Simulation summary

- organosilicate glass (SiCOH) with one methyl group to each Si (modelled as Si22C22O33H66), reaction Si-O + HCl → Si-Cl + H-O of one molecule with one Si-O bond, at one 1.64 Å bond picked for a low transition state, with the attacked Si bonded to O at 1.61, O at 1.64, O at 1.64 and C at 1.84 Å, and the leaving O to 2 Si at an angle of 127° to the bond, at the transition state: r²SCAN+rVV10 (remark: the glass is a bond-switching model) net Bader charge of the silicon atom under attack 3.04 e, Bader charge on the leaving O atom -1.49 e, Bader effective charge of the Cl atom originating from the molecule -0.75 e, AIM charge on the hydrogen atom being transferred 0.65 e
- reaction in which H2O2 in water oxidizes the gallium–arsenic bond of the GaAs model cluster Ga(OH)2(H2O)-AsH2, alternative path (not the lowest found) via multi-step oxidation, 4 extra explicit waters, 1 M etchant: LC-ωPBE-D3(BJ)/SMD//B3LYP-D4 (remark: this method missed its lab check; the metal has fewer neighbors than in many solids, so may react far more easily than its film; the metal may hold too few waters; ωB97M-V's barriers on metals are below measured ones) free energy of activation ΔG_act (25 °C, max. rise from reactants or any prior minimum) 129.1 kJ mol⁻¹
- hydroxylated α-Al2O3(0001), with 15.3 bridging OH per nm², band of the C-C stretch of CH bonded to two C (the higher in wavenumber of 2 such; one mode per cell) at the reacting site after the step O-H* + Hf(MeCp)2Me(OMe) → O-Hf(MeCp)2(OMe)* + CH4, 1.4 nm² cell: DFT-PBEsol (remark: not checked against measurements; the product may have lower forms; rough, from few k-points) I_IR per cell (in-plane, x + y) 3.2 km/mol
- lone Al adatom on an Si-doped Al(111) surface (1/4 of top-layer sites substituted): transition-state theory on r²SCAN+rVV10 (remark: not checked against measurements; the added element's arrangement is assumed) hop frequency per pathway in the easiest direction at 25 °C 2.7e+07 s⁻¹, hop frequency per pathway in the easiest direction at 100 °C 2.9e+08 s⁻¹, hop frequency per pathway in the easiest direction at 250 °C 4.2e+09 s⁻¹, hop frequency per pathway in the easiest direction at 400 °C 1.9e+10 s⁻¹
- GeNb3S6 [P63/mcm]: DFT-r2SCAN a 5.810 Å, cell length c 13.559 Å [experimental value: a = 5.767, c = 13.518 Å (diffraction)]
- Cl transfer from adsorbed MoOCl3 to the Mo/Si-terminated tetragonal MoSi2(110) surface to give MoOCl2* and Cl*: harmonic transition-state theory on RPBE//rev-vdW-DF2 log₁₀ of the forward rate constant k_f (s⁻¹) at 200 °C 10.0, log₁₀ of the forward rate constant k_f (s⁻¹) at 300 °C 10.5, log₁₀ of the forward rate constant k_f (s⁻¹) at 400 °C 10.9, log10 of the reverse reaction rate per site in s⁻¹ at unit coverages and 300 °C 11.9, common logarithm of the reaction probability per molecule striking the surface from the gas at 300 °C 0.0
- hydroxylated α-cristobalite SiO2(101) (4.9 OH/nm², single silanols), etch step (*CH2)(*O)2SiF + HF(g) → (*CH2)(*O)SiF2 + *OH (HF breaking the Si-O back bond; CH2 in place of one of the site's O neighbours), cell area 1.63 nm²: r²SCAN+rVV10 (remark: charges from the smooth valence density) overall Bader (AIM) charge on the atoms of gas-phase origin at the TS geometry -0.12 e, combined Bader charge of the atoms originally in the gas phase, with the products still adsorbed -0.17 e
- amorphous In-Ga-Zn oxide (In:Ga:Zn = 5:1:3), O atom (bonded to 3 In and 1 Zn at 1.99 to 2.28 Å) (the lower in coupling of 2 such), defect-free, quenched sample 3: r²SCAN with semicore states (remark: such values missed their lab check; a learned potential made the glass) NQCC C_Q for ¹⁷O -2.74 MHz
- beta-silicon nitride [P6_3/m], Rh_Si center, ground-state structure at each charge state q: DFT-r2SCAN (remark: not checked against measurements) relaxation volume of the defect with charge 0 6.4 Å^3
- B2 PdAl [Pm-3m], r2SCAN structure: r²SCAN with spin–orbit coupling resistivity–mean free path product, constant-λ approximation 8.16 ×10⁻¹⁶ Ω m²
- a free-standing (110) film of 5 cation layers cut from monoclinic (P21/c) ZrO2, bare: r²SCAN+rVV10 (remark: this method missed its lab check) expansion (+) or contraction (−) of the 1–2 cation layer spacing relative to bulk (numbering starts at the face with the higher vacuum level) -11.3 %, expansion (+) or contraction (−) of the 2–3 cation layer spacing relative to bulk (numbering starts at the face with the higher vacuum level) 5.7 %, expansion (+) or contraction (−) of the 3–4 cation layer spacing relative to bulk (numbering starts at the face with the higher vacuum level) 4.1 %, expansion (+) or contraction (−) of the 4–5 cation layer spacing relative to bulk (numbering starts at the face with the higher vacuum level) -13.6 %
- reaction Ti(N(CH3)2)(Cp)* → Ti(N(CH3)2)* + (Cp)* on Al-terminated Al3Ti(110): optB88-vdW//rev-vdW-DF2 (remark: this method puts whole depositions too far uphill; the program warned about an electronic state) reaction energy with each species adsorbed separately 1.54 eV
- aqueous half-reaction [Sn(OH)4(H2O)2] + 2 H⁺ + 2 e⁻ ⇌ [Sn(OH)2(H2O)] + 3 H2O: PBE0-D3(BJ)/SMD//B3LYP-D4 with 12 explicit outer waters (remark: the method's mean absolute error on like measurements is 0.19 V) standard-state reduction potential referenced to SHE 0.19 V
- PF3 on Al/Ni-terminated NiAl(110): rev-vdW-DF2 (remark: this method missed its lab check on binding energies) adsorption free energy in the harmonic approximation at 200 °C and 10 Pa 0.23 eV, adsorption free energy in the harmonic approximation at 300 °C and 10 Pa 0.48 eV, adsorption free energy in the harmonic approximation at 400 °C and 10 Pa 0.72 eV
- diamond cubic silicon, Zn_Si-V_Si associate, overall spin moment 0 μB when the defect charge is 0, 1 μB when it is -1: DD-r²SCAN (remark: it has rearranged away from the named sites) trap level E_t − E_v (0/-) 0.69 eV, trap depth E_c − E_t (0/-) 0.46 eV
- 4H-silicon carbide, Cl_C center, at the h site of C, total magnetic moment 1 μ_B for q = +2 and 0 μ_B for q = +1: DD-r²SCAN (remark: the spin is unsure) ΔQ (+2/+1) 0.93 amu^½ Å, largest atom displacement on changing charge state, +2/+1 0.11 Å
- uncoated TiN(100) substrate, ordered monolayer of the carboxylic acid C5H10O2 (R-COOH → RCOO* + ½ H2, R = butyl), packing density 4.48 molecules/nm², 2 per supercell: rev-vdW-DF2 N_gauche in the tails 0 per cell, mean molecule–substrate bond count 2 per molecule, mean bonding distance between oxygen in the molecule and titanium in the surface 2.07 Å
- monoclinic HfO2(-111) hydroxylated to 2.3 bridged and 2.3 terminal OH groups/nm², surface O atom (bonded to 2 H and Hf; donating an H bond to O; 0.4 Å above the adsorbate-free surface's top heavy atom) beside reacted BuPO3H2 (split into C4H10O3P (on Hf) and H (on O)), adsorbate coverage of 0.76 per nm²: r²SCAN on r²SCAN+rVV10 geometries (remark: other products may be lower) ground-state q_Bader(O) -1.32 e, final-state Bader charge of O, including the core-hole charge -0.85 e
- the gas-phase reaction WO → W + O: a collision-limit estimate on ωB97M(2)//PBE0-D3(BJ) (remark: not checked against measurements; spin-orbit coupling is treated only roughly; a ground state's spin is unsure) upper-limit estimate of log10(k_∞ / s⁻¹) at T = 200 °C -64.0, upper-limit estimate of log10(k_∞ / s⁻¹) at T = 300 °C -50.0, upper-limit estimate of log10(k_∞ / s⁻¹) at T = 400 °C -40.2
- rhodium (Rh) [Fm-3m], diffusion of the Ga_Rh-V_Rh complex, path: the lowest for long-range travel: RPBE migration energy ΔE_m 1.54 eV
- NH2(ads) on Ir(111) (1.9 CH3C5H4/nm² preadsorbed), supercell area of 1.61 nm²: RPBE//rev-vdW-DF2 (remark: the same calculation in rev-vdW-DF2 missed its lab check on clean surfaces) ΔE_f [NH3(g)/H2(g) reference] 0.44 eV
- the gas-phase ion-pair formation e⁻ + GaMe(OH)2 → GaMe(OH)⁺ + OH⁻ + e⁻: CCSD(T)//ωB97X-D3(BJ) (remark: not checked against measurements) thermochemical threshold E_th(0 K) 9.54 eV
- loss of one H atom from adsorbed CH3C(O)O to the Mo(321) surface, leaving CH2C(O)O* and H*: rev-vdW-DF2 transition-state C–H bond length for the bond being broken 1.41 Å, transition-state imaginary-mode wavenumber with immobile slab atoms, sign dropped 939 cm^-1, net Bader charge of the adsorbate at the transition state -1.37 e, change in forward activation energy on including zero-point energy -0.18 eV
- amorphous HfO2 layer between (001)-oriented Ti3AlC electrodes, O atom (bonded to 3 Hf at 2.04 to 2.19 Å and 1 Ti at 2.08 Å; 2.1 Å into the amorphous HfO2 from the electrode's outer plane) in a stack: PBEsol ΔSCF on r²SCAN geometries (remark: atoms' shifts narrowly missed their lab check; one small model of the interface; the stack's own moments are left out; the shift's zero is unsure by a few tenths of an eV) O 1s CLS vs. mean BE in a-HfO2 at 3–5.5 Å from the metal 0.18 eV, O 1s binding energy shift due to initial-state effects, relative to the mean over O atoms in the amorphous HfO2 lying 3 to 5.5 Å from the metal 0.55 eV, O 1s final-state shift vs. the mean BE in a-HfO2 at 3–5.5 Å from the metal -0.37 eV